Simulation summary

formula	symmetry	system	measured	method	mean atomic volume [A^3/atom]
NbPt2	Immm	-	volume = 15.60 Å³/atom (diffraction)	PET-MAD-S 1.6 (machine-learned potential)	15.9
ZrNbGa	I4/mmm, No. 139	-	-	PET-MAD-S 1.6 (machine-learned potential)	19.1
sulphur trioxide	P21/c, No. 14	+2.25% biaxial strain parallel to (001)	unstrained SO3 (P21/c): volume = 13.78 Å³/atom (diffraction)	SevenNet-l3i5+D3(BJ) (machine-learned potential)	14.1
molybdenum monocarbide	Cmcm, No. 63	-	-	HSE12	10.9